We ran PET-OMat-S (machine-learned potential) on SnTiBiLiO6 in R3 (+0.75% [11-20] uniaxial strain) and found that its ΔE vs. the undeformed cell is -0.063 meV/atom and its σ (uniaxial, tension positive) is -0.026 GPa.
We ran SevenNet-0+D3(BJ) (machine-learned potential) on the yttrium indium nitride YInN2 in P21/m and found that its mean atomic volume is 13.6 Å³/atom.
When the hafnium zirconium titanium oxide Hf2ZrTiO8 in P-42m (-0.8% [100] uniaxial strain) is calculated with MACE-MPA-0+D3(BJ) (machine-learned potential), the mean atomic volume is 10.8 Å³/atom.
When ZnHgS2 in P-4m2 (+1.5% uniaxial strain along [100], other dimensions held) is calculated with GW (G0W0 from PBE), the theoretical Eg^dir is 1.080 eV.
We ran DFT (LDA) on alpha-gallium(III) nitride (lattice parameters set to AlN values) (remark: without LO-TO splitting) and found that its highest Γ-point phonon frequency is 774 cm-1. As measured, unstrained GaN (P63mc) has a highest zone-centre phonon of 692 cm⁻¹ (300 K, inelastic x-ray scattering).
We ran PET-MAD-S 1.6 (machine-learned potential) on the gallium aluminum nitride GaAlN2 in P3m1 (+2% isotropic strain within the (0001) plane) and found that its ΔE vs. the undeformed cell is 11.33 meV/atom and its avg. in-plane stress (+ = tension) is 8.077 GPa.
We ran DFT-PBEsol on the cadmium vanadium selenide CdV2Se4 in Fd-3m and found that its mean atomic volume is 22.1 Å³/atom.
We ran DFT-PBEsol on ε-iron monosilicide in P213 (+1% isotropic strain within the (111) plane) (remark: without LO-TO splitting) and found that its highest Γ-point phonon frequency is 477 cm-1. As measured, unstrained FeSi (cubic B20, P213) has a highest zone-centre phonon of 436 cm⁻¹ (Raman scattering).
When the hafnium tungsten oxide HfWO4 in Pc is calculated with PET-OMAD-S (machine-learned potential), the lowest zone-center optical phonon frequency (negative if imaginary) is 125.5 cm-1.
We ran DFT-PBE on divanadium hydride (V2H) in C2/m (-3% isotropic strain within the (001) plane) and found that its electronic DOS in a window of about ±0.2 eV centered on the Fermi energy is 0.711 states/eV per atom, its Fermi velocity averaged over the Fermi surface is 3.598 10⁵ m/s, its ΔE vs. the undeformed cell is 15.88 meV/atom and its avg. in-plane stress (+ = tension) is -8.909 GPa.
When ZrSnS2Se2 in P3m1 (-2% uniaxial strain along [1-100]) is calculated with PBE+D3(BJ), the a is 3.668 angstrom, the c-axis length is 11.86 angstrom, the ρ is 5.131 g/cm^3, the mean nearest-neighbour distance is 2.600 angstrom, the minimum distance from Sn to its nearest neighbors is 2.576 angstrom and the distance from Sn to its farthest first-shell neighbor is 2.691 angstrom.
When the zinc manganese telluride ZnMnTe2 in Pmmm (+0.75% isotropic strain within the (010) plane) is calculated with revTPSS, the total magnetic moment per atom is 0.00 μB/atom.
When Au2GaSb in Pmn21 is calculated with DFT-PBEsol, the ρ is 12.22 g/cm^3, the mean nearest-neighbour distance is 2.676 angstrom, the a is 3.972 angstrom, the unit-cell parameter b is 6.826 angstrom, the c-axis length is 5.867 angstrom and the average first-shell bond length around the Au site is 2.891 angstrom.
When NbTiSe3Te in P3m1 (-1.5% biaxial strain in the (0001) plane) is calculated with DFT (r2SCAN) (remark: doubtful: the average over energy may be far from the value at the Fermi level itself, and can even change the other way), the electronic DOS in a window of about ±0.2 eV centered on the Fermi energy is 0.745 states/eV per atom.
When the ruthenium cobalt vanadium silicide RuCoVSi6 in P3m1 is calculated with DFT (r2SCAN) (remark: doubtful: it includes the strain energy of another functional's geometry), the formation energy per atom is -0.25 eV per atom.
When zirconium(IV) chloride (ZrCl4) in P2/c (-1% [100] uniaxial strain) is calculated with PBE+D3(BJ), the mean atomic volume is 27.4 Å³/atom. In experiments on unstrained ZrCl4 (P2/c), the volume is 27.82 Å³/atom (diffraction).